First-principles data

## tetragonal CaCuNiP2 [I-4m2, no. 119]
HSE06 hybrid DFT results
lowest optical phonon at the zone centre (negative if imaginary): 116.5 cm⁻¹

## orthorhombic CaSn2Se3 [Immm, no. 71]
DD-RSH-CAM results
calculated band gap: 0.65 eV

## rhombohedral ordered Ga0.75Al0.25P0.25As0.75 [R3m, no. 160]
r2SCAN0 results
volume: 21.9 Å³ per atom

## orthorhombic In4Sn3Pb [C222, no. 21]
HISS results
density of states within about 0.4 eV of the Fermi level: 0.425 states/eV per atom
energy of mixing from InSn and InPb in the I41/amd structure: 1.582 meV/atom

## RhCu4Al3 [P3m1]
r2SCAN meta-GGA results
density of states within about 0.2 eV of the Fermi level: 0.336 states/eV per atom

## rhombohedral PbHfO3 [R3m, no. 160]
DFT-LDA results
calculated smallest direct gap: 2.983 eV
observed: PbHfO3 (perovskite, Pbam): band gap = 3.4 eV (optical measurement)

## orthorhombic TiPd5 [Cmmm, no. 65]
DFT (PBEsol) results
lowest optical phonon at the zone centre (negative if imaginary): 125.8 cm⁻¹

## Ti5WZn2 [I4/mmm]
r2SCAN meta-GGA results
volume: 16.0 Å³ per atom